Simulation summary

GaLiSe₂ [I-42d, No. 122] was studied in PBEsol, where its electron band mass equals 0.23 m_e.
Within HSE06, chalcopyrite ZnGeP2 [I-42d] (+3% uniaxial strain along [110], other dimensions held) is found to have a computed energy band gap of 1.89 eV. When unstrained ZnGeP2 (I-42d) is measured, the band gap is 2.0 eV (single crystal, absorption edge and electroreflectance).
Within r2SCAN, Ta3Os [Pm-3n] (-1.5% uniaxial strain along [110]) is found to have a volume per atom of 16.9 A^3/atom.
CuCo [P-3m1, No. 164] was studied in HSE06, where its total magnetic moment per atom equals 0.99 μB per atom.